In experiments on SnZrS3 (Pnma), the band gap is 1.21 eV (powder, optical measurement). Calculations on SnZrS$_3$ (Pnma) with r2SCAN+rVV10, corrected for spin-orbit coupling yield a calculated bandgap of 1.13 eV.
When Pb2VO2(SeO3)2Cl (monoclinic) is measured, the band gap is 2.41 eV. Calculations on Pb2VO2(SeO3)2Cl (P21) with LDA yield a calculated bandgap of 1.18 eV.
When CdTeO3 (phase not stated) is measured, the band gap is 3.9 eV (direct). Calculations on β-CdTeO3 (Pnma) (on the r2SCAN structure) with LAK yield a calculated bandgap of 3.17 eV.
Measurements on TaKO3 (Pm-3m) find a band gap of 3.5 eV (perovskite). Calculations on TaKO$_3$ (Pm-3m) (r2SCAN-optimized structure) with G0W0@r2SCAN, plus r2SCAN's shift by spin-orbit coupling yield a calculated bandgap of 3.75 eV.
With r2SCANh, we obtain for CeNaP$_2$Se$_6$ (P2$_1$/c) (r2SCAN+rVV10 optimized structure) a calculated bandgap of 2.68 eV.
With G0W0@HSE06, we obtain for stannite-type SnCoCu$_2$S$_4$ (r2SCAN-optimized structure) a calculated bandgap of 1.44 eV.
When Dy2S3 (Pnma) is measured, the band gap is 1.77 eV (orthorhombic). Calculations on Dy$_2$S$_3$ (Pnma) with PBE0 (remark: 4f levels left out) yield a calculated bandgap of 2.15 eV.
With r²SCAN, we obtain for Al$_4$CaO$_7$ (C2/c) a calculated bandgap of 4.76 eV.
With PBE0, we obtain for lacunar spinel Mo$_4$GaS$_8$ (F-43m) a calculated bandgap of 1.56 eV.
With CAM-B3LYP, we obtain for SnGa$_2$GeS$_6$ (Fdd2) (r2SCAN+rVV10 optimized structure) a calculated bandgap of 4.93 eV.
In experiments on SnGeS3 (P21/c), the band gap is 2.23 eV. Calculations on SnGeS$_3$ (P2$_1$/c) (r2SCAN+rVV10 optimized structure) with G0W0@r2SCAN, plus r2SCAN's shift by spin-orbit coupling yield a calculated bandgap of 2.54 eV.
Calculations on inverse spinel In$_2$MgS$_4$ (Imma) (r2SCAN-optimized structure) with DD-r2SCANH with spin-orbit coupling yield a calculated bandgap of 2.44 eV.
Experimentally, BaIn2O4 (P21/c) has a band gap of 2.8 eV (monoclinic, powder, diffuse reflectance). With PBE0, we obtain for BaIn2O4 (P21/c) (on the r2SCAN structure) a calculated bandgap of 3.40 eV.
Calculations on Rb2Zn3(SeO3)4 (P21/c) with optB88-vdW yield a calculated bandgap of 4.04 eV.
Experimentally, LaOBr (P4/nmm) has a band gap of 5.35 eV (powder, diffuse reflectance). Calculations on LaOBr (P4/nmm) (r2SCAN-optimized structure) with r2SCAN with spin-orbit coupling yield a calculated bandgap of 4.15 eV.
Calculations on InBr$_3$ (C2/m) with HSEsol yield a calculated bandgap of 3.90 eV.
In experiments on NaSbS2 (C2/c), the band gap is 1.73 eV (monoclinic, powder, 300 K, UV-Vis diffuse reflectance). With HSEsol, we obtain for monoclinic NaSbS$_2$ (C2/c) a calculated bandgap of 1.39 eV.
With PBE0, we obtain for scheelite SrWO4 (I41/a) a calculated bandgap of 6.95 eV.
Experimentally, Bi2SrO6 (P-31m) has an optical gap of 2.0 eV (diffuse reflectance). Calculations on Bi$_2$SrO$_6$ (P-31m) with revPBE+D3 yield a calculated bandgap of 1.27 eV.
In experiments on BiNaO3 (R-3), the band gap is 2.6 eV. With G0W0@r2SCAN, we obtain for ilmenite-type BiNaO$_3$ (r2SCAN-optimized structure) a calculated bandgap of 3.03 eV.
Calculations on Ca$_4$GdO$_{10}$B$_3$ (Cm) with vdW-DF-cx yield a calculated bandgap of 3.45 eV.
As measured, HgTe (F-43m) has a band gap of 0.0 eV (zincblende, 298 K, zero-gap, direct). With HSEsol, we obtain for HgTe (F-43m) a calculated bandgap of 0.00 eV.
Experimentally, ZnBi2B2O7 (phase not stated) has a band gap of 3.03 eV. With HLE17, we obtain for ZnBi$_2$B$_2$O$_7$ (Pba2) (r2SCAN-optimized structure) a calculated bandgap of 3.55 eV.
With HSE06+D3, we obtain for tetragonal CsAuCl3 perovskite (I4/mmm) a calculated bandgap of 1.40 eV.